First-principles data

NiFe (space group Pm-3m) by DFT-PBE => density of states within about 0.2 eV of the Fermi level 1.599 states/eV per atom, mean Fermi velocity 2.648 10⁵ m/s, spin polarisation near the Fermi level -79.13 %, largest spin moment on one atom 2.814 μB; vs measured: Fe0.5Ni0.5 (alloy, Fm-3m): ordered moment 2.54 μB (single crystal, for Fe, 300 K, disordered, neutron scattering)
rhombohedral Ag5FeF8 (space group R-3m) by PBE+U => lattice constant a 6.727 Å, lattice constant c 18.54 Å
cubic rhodium silicide (space group P213) by HSEsol => calculated band gap 0.00 eV
trigonal WMoSTe3 (space group P3m1) by PBE0 => calculated smallest direct gap 1.775 eV
trigonal Ti2CN (space group P3m1), +2.4% uniaxial deformation along [0001] by PET-OMat-S (machine-learned potential) => energy relative to the unstrained cell 7.030 meV/atom, uniaxial stress, positive in tension 9.665 GPa
rutile germanium dioxide (space group P42/mnm), +1% isotropic strain within the (001) plane by PET-MAD-S 1.6 (machine-learned potential) => volume 9.4 Å³/atom; vs measured: unstrained GeO2 (P42/mnm): volume 9.23 Å³/atom (diffraction)
orthorhombic iron diantimonide (space group Pnnm), input symmetry: Pnn2, No. 34 by PET-OMat-S (machine-learned potential) => energy relative to the Pnnm structure 0.00 meV/atom
hexagonal Er3Co11B4 (space group P6/mmm) by DFT-PBE => formation energy -0.39 eV/atom
rhombohedral AuGaNI (space group R3m) by DFT (LDA) => calculated band gap 0.00 eV
monoclinic Lu2GaAlO6 (space group C2/m) by DFT-PBEsol => density 8.347 g/cm³, mean distance to the nearest neighbour 1.970 Å, lattice constant a 11.36 Å, lattice constant b 3.155 Å, lattice constant c 6.032 Å, β of the conventional cell 93.03 °
orthorhombic RuCoNi2Al5 (space group Pmm2), under an applied pressure of 16 GPa by RPBE (remark: doubtful) => largest spin moment on one atom 0.743 μB
rhombohedral Ga3AlO6 (space group R3) by HSE06@PBE => calculated band gap 4.68 eV; vs measured: Al0.5Ga1.5O3 (alloy, monoclinic beta, C2/m): band gap 5.15 eV (film, XPS energy loss onset)
BiInSe2Te, 2D sheet, isotropic in-plane strain of -0.5% by DFT-PBEsol => energy relative to the unstrained cell 0.574 meV/atom, mean in-plane stress, positive in tension -0.445 N/m
trigonal KMgNiO6I (space group P312), (0001) in-plane biaxial strain of +3.6%, no out-of-plane cell relaxation by mBJ => mean electron effective mass 1.26 m_e
hexagonal boron arsenide (space group P63/mmc), +0.5% isotropic strain within the (0001) plane by DFT-r2SCAN (remark: doubtful: the gap is so narrow that the bands may be crossed or inverted) => calculated band gap 0.08 eV; vs measured: unstrained BAs (zincblende, F-43m): band gap 1.82 eV
rhombohedral BiFeO3 (space group R3c) by HSE03 (remark: not the ground state) => net magnetic moment 1.00 μB/atom; vs measured: BiFeO3 (perovskite): saturation moment per atom 0.01 μB (in a saturating field, 5 K, weak ferromagnetism of canted antiferromagnet, epitaxial film, SQUID magnetometry)
orthorhombic Cu2HOI (space group Pnma), under an applied pressure of 16 GPa by DFT-PBEsol => density 7.493 g/cm³, mean distance to the nearest neighbour 1.723 Å, shortest distance from O to its first shell of neighbours 0.999 Å, longest distance from O to its first shell of neighbours 0.999 Å, change in volume -30.01 %
B2 CoGa (space group Pm-3m) by LAK => volume 12.0 Å³/atom; vs measured: volume 11.98 Å³/atom (diffraction)
trigonal Li3LaPBi (space group P3m1) by GW (G0W0 from PBE) => calculated band gap 0.36 eV
orthorhombic InScAl2O6 (space group Imm2) by DFT (LDA) => calculated band gap 2.36 eV
orthorhombic Cd2SnZnO4 (space group Amm2), under an applied pressure of 6 GPa by DFT (LDA) (remark: doubtful: it relaxed to a cell whose proportions differ from the given one's by over 8%) => volume 12.3 Å³/atom
trigonal PbSn2SSe2 (space group P-3m1), (11-20) in-plane biaxial strain of -3.6%, no out-of-plane cell relaxation by optB86b-vdW => energy relative to the unstrained cell 30.64 meV/atom, mean in-plane stress, positive in tension -5.407 GPa
rhombohedral ScBi2GaO6 (space group R-3), -2% isotropic strain within the (0001) plane by DFT (LDA) => mean electron effective mass 0.42 m_e
rhombohedral BiSb3Se2Te4 (space group R3m) by PBE+D3(BJ) => formation energy -0.22 eV/atom